DFT-PBEsol predicts that W3Al (space group Pm-3n) has an average volume per atom of 15.2 A^3/atom.
DFT-PBEsol predicts that CsKAuP (space group Ama2) has an average volume per atom of 30.8 A^3/atom.
DFT-HSE06 gives orthorhombic PtSi (space group Pnma) (+3% biaxial strain in the (100) plane) an average volume per atom of 15.4 A^3/atom. When unstrained PtSi (Pnma) is measured, the volume is 14.95 Å³/atom (diffraction).
BEEF-vdW gives Ta3W3Li4 (space group Amm2) an average volume per atom of 16.7 A^3/atom.
DFT-PBEsol gives W2TiSiC4 (space group P3m1) (-1% (0001) biaxial strain) an average volume per atom of 11.9 A^3/atom.
SOGGA gives BiTeF (space group P6_3mc) an average volume per atom of 26.2 A^3/atom.
DFT-HSE06 gives Sr4Zn (space group I4/mmm) an average volume per atom of 45.9 A^3/atom.
r2SCAN+SOC predicts that Ti2ZnGa3 (space group R-3m) has an average volume per atom of 15.1 A^3/atom.
PET-MAD-S 1.6 (machine-learned potential) gives NaAlSiO4 (space group I-4) an average volume per atom of 13.3 A^3/atom. Experimentally, NaAlSiO4 (P32) has a volume of 13.44 Å³/atom (300 K, diffraction).
DFT-r2SCAN predicts that ordered RuGa0.5Al0.5 (space group P4/mmm) has an average volume per atom of 13.4 A^3/atom.
PET-OMAD-S (machine-learned potential) gives Ag2CuAl (space group Pmmm) an average volume per atom of 14.9 A^3/atom.
rVV10 predicts that GaSF (space group R3m) (P = 6 GPa) has an average volume per atom of 17.3 A^3/atom.
rVV10 predicts that Sc2CCl2 (space group R-3m) (remark: doubtful: it relaxed to a cell whose proportions differ from the given one's by over 8%) has an average volume per atom of 18.2 A^3/atom.
DFT-PBEsol gives AgNbMoAl (space group P4mm) an average volume per atom of 16.6 A^3/atom.
SevenNet-0 (machine-learned potential) predicts that In5NAs3Sb (space group R3m) (P = 2 GPa) has an average volume per atom of 26.7 A^3/atom.
DFT-PBEsol predicts that ordered Ga0.5Al1.5BAs3 (space group P3m1) has an average volume per atom of 19.7 A^3/atom.
r2SCAN+D3(BJ) predicts that MgHg2Zn2Te5 (space group R3m) has an average volume per atom of 31.7 A^3/atom.
SevenNet-l3i5 (machine-learned potential) gives Fe3Ni (space group P6_3/mmc) (remark: not the ground state) an average volume per atom of 11.7 A^3/atom.
DFT-PBEsol gives Al2AsP (space group R3m) an average volume per atom of 21.6 A^3/atom.
DFT-r2SCAN gives zinc orthosilicate (space group Pbam) an average volume per atom of 9.1 A^3/atom. Experimentally, Zn2SiO4 (R-3) has a volume of 12.46 Å³/atom (diffraction).
DFT-PBEsol gives ZrSnO4 (space group Cmmm) (P = 2 GPa) an average volume per atom of 12.3 A^3/atom.
DFT-HSE06 gives V2NiSi2 (space group Immm) an average volume per atom of 12.3 A^3/atom.
PET-OMat-S (machine-learned potential) predicts that Mo2PtRh (space group Cmmm) has an average volume per atom of 15.0 A^3/atom.
DFT-r2SCAN predicts that Ba2HgBiSb (space group P2_1/m) has an average volume per atom of 39.4 A^3/atom.